barium hexafluorogermanate (R3̄m) / SevenNet-l3i5 (machine-learned potential) / mean atomic volume: 14.6 Å³ per atom [experimental value: volume = 13.63 Å³/atom (diffraction)]
Zr₂SiP₃ (P4̄m2) / rev-vdW-DF2 / DOS near EF (about ±0.2 eV): 0.285 states/eV per atom